Computed values

* Mn3B4 (Immm), (100) slab, 7.3 Å thin film: DFT-PBEsol surface energy 3.41 J m⁻²
* KMnSb (P4/nmm), (100) slab, 11.4 Å thin film: SCAN+rVV10 (remark: not the ground state) electron work function 2.88 eV
* Ag2HgSeI2 (Cmc21): DFT-r2SCAN hole conductivity effective mass (directional harmonic mean) 2.048 m_0, polycrystalline shear modulus in the Voigt-Reuss-Hill approximation 5.79 GPa, polycrystalline Young's modulus (Hill) 16.03 GPa, polycrystalline Poisson's ratio ν (Hill average) 0.385, longitudinal acoustic velocity (polycrystalline average) 2.220 km/s, aggregate shear-wave velocity VS 0.961 km/s
* SrPdSb (P-6m2): DFT-r2SCAN cell length a 4.564 Å, lattice constant c 4.506 Å, mass per unit volume 6.451 g cm⁻³, average nearest-neighbour interatomic distance 2.912 Å, minimum interatomic distance 2.635 Å
* Ti3Bi (Pm-3n), Si_Bi defect, 1 out of 8: DFT-r2SCAN cell length a 5.261 Å, average distance from the dopant site to its 12 nearest neighbors 2.756 Å, ΔV_atom/V_atom -1.675 %
* Zr5AgIn4 (P4/mmm), (110) slab, 8.8 Å thin film: vdW-DF3-opt1 (remark: doubtful: it includes the strain energy of another functional's geometry) surface energy 1.54 J m⁻²
* Fr2Se (Fm-3m), (110) slab, 6.0 Å thin film: DFT-PBEsol electron affinity 1.61 eV
* BaRhPd2Ga4 (R-3m), (11-20) surface, 4.2 Å film: DFT-r2SCAN electronic density of states near the Fermi level (within about 0.2 eV) 0.635 states/eV per atom
* Nb5B2P (I4/mcm), Se_P defect, 25% Se substitution: DFT-PBEsol electronic density of states near the Fermi level (within about 0.4 eV) 0.314 states/eV per atom
* K2VBr6 (C2/m), (110) surface, 11.7 Å film: HISS (remark: doubtful: this k-mesh is coarse for a metal) electron affinity 5.06 eV
* Sr3ScRhO6 (R-3c), Na_Sr defect, 1 out of 12: DFT-PBEsol (remark: doubtful: the moment doesn't fit the electron count, so bands are partly filled on this k-mesh) total magnetic moment per cell 0.867 μ_B, maximum spin magnetic moment on a single atom 0.125 μ_B
* AgZn2AlS4 (I-42m), Ga_Zn defect, 1 out of 8: DFT-HSE06 (remark: doubtful: it includes the strain energy of another functional's geometry) ΔE_sub 1.85 eV
* Ta3Nb2W5 (P2/m), (110) surface, 9.5 Å film: MACE-MPA-0 (machine-learned potential) surface energy 3.07 J m⁻²
* CaZn2P2 (P-3m1), (10-11) surface, 9.2 Å film: HSE06@PBE ionization potential (IP) 5.35 eV; vs expt.: CaZn2P2 (P-3m1): ionisation energy = 5 eV (powder, photoelectron yield spectroscopy)
* Ti2V2C3 (C2/m): DFT-PBEsol V/N 10.6 Å^3/atom
* TaAs (I41md), Si_As defect, 1 out of 18: r2SCAN+rVV10 (remark: doubtful) ΔE_sub 0.77 eV
* ZrCrNi4 (F-43m): DFT-PBEsol (remark: not the ground state) electronic density of states near the Fermi level (within about 0.4 eV) 1.055 states/eV per atom, near-EF spin polarization 11.65 %, maximum spin magnetic moment on a single atom 3.247 μ_B
* Ca3SbBr3 (Pm-3m), V_Br^{×} defect, 28-atom cell, chemical potentials of the pure elements: DFT (LDA) (remark: doubtful: it includes the strain energy of another functional's geometry) defect formation energy 4.77 eV
* NaO2Br (P21/c), (010) slab, 17.0 Å thin film: DFT-PBEsol surface energy 0.17 J m⁻²
* Sc4CuAg3O8 (Imm2): DFT-PBEsol V/N 13.3 Å^3/atom
* Zr2In9 (P-3m1): HSE03 electronic density of states near the Fermi level (within about 0.4 eV) 0.393 states/eV per atom
* Rh5Zn (P4/mmm), (101) slab, 10.5 Å thin film: DFT-PBEsol electronic density of states near the Fermi level (within about 0.2 eV) 1.354 states/eV per atom
* Sn3As2S6 (P-3), (10-11) slab, 4.4 Å thin film: HISS ionization potential (IP) 5.13 eV
* ZrAgIn2 (P4/mmm), Hf_Zr defect, 1 out of 8: DFT-PBEsol electronic density of states near the Fermi level (within about 0.4 eV) 0.391 states/eV per atom
* VCr4Al (F-43m), W substituting for Cr, 1 in 16: DFT-HSE06 electronic density of states near the Fermi level (within about 0.4 eV) 0.341 states/eV per atom
* ZrTiO4 (I41md), V_O^{×} defect (next to 2 Ti and 1 Zr), 36-atom supercell: DFT-PBEsol theoretical widest gap in the density of states around EF 2.626 eV, theoretical E_gap (HOMO-LUMO) 0.000 eV; vs expt.: undoped ZrTiO4 (alloy, Pbcn): band gap = 3.65 eV (diffuse reflectance at room temperature)
* HfNiP (P-6m2), Cu_Ni defect, 1 out of 12: DFT-r2SCAN electronic density of states near the Fermi level (within about 0.4 eV) 0.446 states/eV per atom
* La2PdSi3 (P6/mmm), V_Pd^{×} defect, 24-atom supercell: rMGGAC electronic density of states near the Fermi level (within about 0.4 eV) 0.425 states/eV per atom
* Hf4AuSnN2 (P-6m2): DFT-PBEsol lowest zone-center optical phonon frequency (negative if imaginary) 50.77 cm^-1
* Cs2BaCd2S4 (C2/m): DFT-r2SCAN average nearest-neighbor distance around Cd (CN = 4) 2.603 Å
* Ti3Zn2O, slab cut parallel to the (001) plane, about 8 Å thick, orientation given in the ordered crystal's axes, with hafnium in place of the outermost titanium: DFT-r2SCAN (remark: doubtful) electron work function 3.61 eV
* CsLiCl2 (P4/nmm), Te substituting for Cl (6-fold site), 1 in 16: DFT-PBEsol ΔE_sub 3.88 eV